Simulation summary

PBEsol predicts that orthorhombic VMgO3 (Cmcm) (-2% (010) biaxial strain) has a largest spin moment on one atom of 0.989 μB, a median energy of the optical transitions of 6.516 eV, an energy relative to the unstrained cell of 7.302 meV/atom and a mean in-plane stress, positive in tension of -4.060 GPa.

r²SCAN gives LuIn2 (P6/mmm) (remark: without LO-TO splitting) a highest zone-center phonon of 163 cm⁻¹.

rev-vdW-DF2 gives monoclinic Au2GeO3 (P21/m) a formation energy of -0.76 eV per atom.

MACE-MPA-0+D3(BJ) (machine-learned potential) predicts that monoclinic C10Br8N2 (P21/c) (at 2 GPa) (remark: without LO-TO splitting) has a highest zone-center phonon of 2036 cm⁻¹.

In the lab, unstrained NaSn0.5Mn0.5S2 (alloy, trigonal, R-3m) shows a band gap of 0.7 eV. HSE06 gives tetragonal SnMnNa2S4 (I-4) (at the lattice parameters of Na2MnSnSe4) a calculated band gap of 2.61 eV.

LDA predicts that NiCuSn (I4mm) (at 8 GPa) has a density of states within about 0.2 eV of the Fermi level of 0.358 states/eV per atom and a mean Fermi velocity of 7.544 10⁵ m/s.

r²SCAN predicts that orthorhombic Sc2S3 (discandium trisulfide) (Fddd) (at 1.5 GPa) (remark: doubtful) has an electron effective mass of 0.46 electron masses.

r²SCAN gives orthorhombic ordered Cs0.5Rb1.5MnSb2 (Amm2) a volume of 38.4 Å³ per atom.

PET-OMat-S (machine-learned potential) predicts that monoclinic Mn4CoFe (P21/m) (remark: doubtful: it relaxed to a cell whose proportions differ from the given one's by over 8%) has a formation energy of 0.01 eV per atom.

PBEsol predicts that MgRu2CoC (P4/mmm) has a lowest optical phonon at the zone centre (negative if imaginary) of 102.0 cm⁻¹.

SOGGA11 gives tetragonal Cd3Pb2SeTe4 (I4mm) (at 3 GPa) a density of states within about 0.2 eV of the Fermi level of 0.148 states/eV per atom.

Measurements on SrCoO2.5 (Ima2) find an ordered moment of 3.12 μB (for Co, give or take 0.13, the larger of two, on the octahedral site, at 10 K, by neutron diffraction, on a powder). PBEsol gives tetragonal Co2Sr2O5 (P4/mmm) a density of states within about 0.2 eV of the Fermi level of 0.857 states/eV per atom, a spin polarisation near the Fermi level of -65.29 % and a largest spin moment on one atom of 1.315 μB.

LDA gives WTa5Al2 (P-4m2) a volume of 16.3 Å³ per atom.

Measurements on AlPt (P213) find a formation enthalpy of -1.04 eV/atom (298 K). LDA predicts that rhombohedral AlPt (R-3m) (remark: doubtful: it includes the strain energy of another functional's geometry) has a formation energy of -0.76 eV per atom.

PBEsol gives monoclinic RhAgSi2 (P21/m) a formation energy of -0.30 eV per atom.

PBEsol+D3(BJ) gives cubic SeS2 (selenium disulphide) (Pa-3) a formation energy of 0.25 eV per atom.

PBEsol predicts that MgAl2GeO6 (R-3) has a transverse speed of sound in a polycrystal of 4.632 km/s and an elastic Debye temperature of 708.9 K.

r2SCAN+D3(BJ) gives triclinic C26H12Se8 (P-1) (at the lattice parameters of C26H12S8) an electron effective mass of 2.25 electron masses.

HSE06+D3(BJ) gives C4H16Cl6N2Pt (Immm) (remark: doubtful) an electron effective mass of 1.50 electron masses.

HSE06 gives tetragonal ordered Rb0.5K0.5CuC2 (P-4m2) (at 2 GPa) a calculated smallest direct gap of 3.060 eV.

PBEsol predicts that CaCePd2As2 (Pmma) has a magnetic moment of 0.03 μB per atom.

r²SCAN gives cubic barium metatitanate a median energy of the optical transitions of 6.281 eV.

mTASK gives triclinic C6H4F4Br2N2 (P-1) (at the lattice parameters of C6H4F4I2N2) a calculated band gap of 4.55 eV.

PBEsol predicts that PdTaF6 (Fm-3m) has a volume of 19.5 Å³ per atom.